crystal	symmetry	case	measured	theory	remark	result
LaZn2P2	I4/mmm	on the lattice of LaCu2P2	-	r2SCAN	-	average DOS within approximately ±0.2 eV of the Fermi level 0.304 states/eV per atom; direction-averaged ωp 4.488 eV; free-carrier plasma energy in the ab plane 3.975 eV; Drude plasma energy ħω_p along the c axis 5.369 eV; direction-averaged ρλ 17.07 10⁻¹⁶ Ω m²; in-plane ρ0 × λ (⊥ c) 21.58 10⁻¹⁶ Ω m²
AgZr4Mg	P4/mmm, No. 123	-	-	HSE06	-	average DOS within approximately ±0.2 eV of the Fermi level 0.454 states/eV per atom
Y2Ir2Cu	Immm	on the lattice of Y2Ir2Ag	-	N12	-	average DOS within approximately ±0.2 eV of the Fermi level 0.538 states/eV per atom
ZnCuLiMg	F-43m, No. 216	-	-	HISS	-	softest optical mode frequency at q = 0 (negative if unstable) 91.24 cm-1
AgTaZr	P4/nmm, No. 129	-	-	TM	-	average volume per atom 18.9 Å³/atom
SiWO5	Amm2, No. 38	-	-	HLE17	-	average DOS within approximately ±0.2 eV of the Fermi level 0.186 states/eV per atom
Rb2TeO3	P321	+0.75% biaxial strain in the (0001) plane	unstrained Rb2TeO3 (C2/m): volume 22.73 Å³/atom (diffraction)	r2SCAN	-	average volume per atom 23.2 Å³/atom
Ti2BiLiO6	P4mm, No. 99	-	-	SevenNet-0 (machine-learned potential)	-	softest optical mode frequency at q = 0 (negative if unstable) -30.70 cm-1
Sn2CdSe2Te	P3m1, No. 156	+3% biaxial strain parallel to (0001), zero out-of-plane strain	-	r2SCAN	-	softest optical mode frequency at q = 0 (negative if unstable) 25.01 cm-1
CuGe2P3	Imm2, No. 44	in the unit cell of CuSi2P3	-	LDA	-	average DOS within approximately ±0.2 eV of the Fermi level 0.086 states/eV per atom
LaCoSi	I41md	-	-	MACE-MPA-0 (machine-learned potential)	-	average volume per atom 20.1 Å³/atom
Hg3CaF8	Pm-3m, No. 221	-	-	LDA	doubtful	directionally averaged hole effective mass (harmonic mean) 2.329 m0
TiO2-II	-	uniaxial strain ∥ [010]: -1.2%	TiO2 (Pbcn): optical gap 3.18 eV (nanostructure, roughly, taken as an indirect gap, at an unstated temperature, by EELS and diffuse reflectance, on a nanocrystalline powder)	HSE06	-	theoretical band gap 4.21 eV
Rh3Ti2Y	P4/mmm, No. 123	in the unit cell of YHf2Rh3	-	PBEsol	-	direction-averaged ωp 3.424 eV; free-carrier plasma energy in the ab plane 3.866 eV; Drude plasma energy ħω_p along the c axis 2.299 eV; direction-averaged ρλ 13.39 10⁻¹⁶ Ω m²; in-plane ρ0 × λ (⊥ c) 11.35 10⁻¹⁶ Ω m²; (ρλ)_c 20.90 10⁻¹⁶ Ω m²
2H-WSe2	-	at 1.5 GPa	-	r2SCAN+D3(BJ)	-	volume strain εV -2.972 %
HgCPN	P21/m	-	-	DD-r2SCANH	-	theoretical band gap 3.66 eV